Computed values

formula  space group  system  theory  remark  smallest vertical quasi-particle gap at the G₀W₀ level with an r²SCAN reference [eV]  Eg,dir − Eg (G0W0 on r2SCAN) [eV]  expt.
rhombohedral Sc2O3  No. 167  start: r²SCAN  G0W0@r2SCAN  -  6.96  0.15  Sc2O3 (Ia-3): optical gap 5.65 eV (polycrystal, Tauc analysis of the UV absorption edge)
Ba4Ti3O10  Fmm2  start: r²SCAN  G0W0@r2SCAN  -  4.49  0.33  -
TiSn2O6  P42/mnm  start: r²SCAN  G0W0@r2SCAN  -  3.97  0.00  -
monoclinic Al2Sc4O9  No. 14  start: r²SCAN  G0W0@r2SCAN  -  7.28  0.04  -
orthorhombic InMg2SbN4  No. 31  start: r²SCAN  G0W0@r2SCAN  -  2.55  0.00  -
double perovskite NbAlSr2O6  -  start: r²SCAN  G0W0@r2SCAN  -  5.21  0.00  -
triclinic SiAs4Se8  No. 1  start: r²SCAN  G0W0@r2SCAN  -  1.72  0.22  -
SrGa2O4  P21/c  start: r²SCAN  G0W0@r2SCAN  -  5.89  0.00  -
monoclinic Sb2O6S  No. 15  start: r²SCAN  G0W0@r2SCAN  -  5.62  0.13  -
monoclinic Be2ZnTe3  No. 9  start: r²SCAN  G0W0@r2SCAN  -  3.53  0.34  -
Nd5AgSe8  I-4  -  G0W0@r2SCAN  4f levels left out  2.69  0.19  -
GaAlSb2  R3m  start: r²SCAN  G0W0@r2SCAN  -  1.09  0.00  -
monoclinic SnGe2O6  No. 15  start: r²SCAN  G0W0@r2SCAN  -  5.31  0.14  -
tetragonal TiSr3O5  No. 140  start: r²SCAN  G0W0@r2SCAN  -  5.58  0.04  -
rhombohedral GaZnPS  No. 160  start: r²SCAN  G0W0@r2SCAN  -  3.10  0.10  -
cubic AlAcO3  No. 221  start: r²SCAN  G0W0@r2SCAN  -  6.26  0.00  -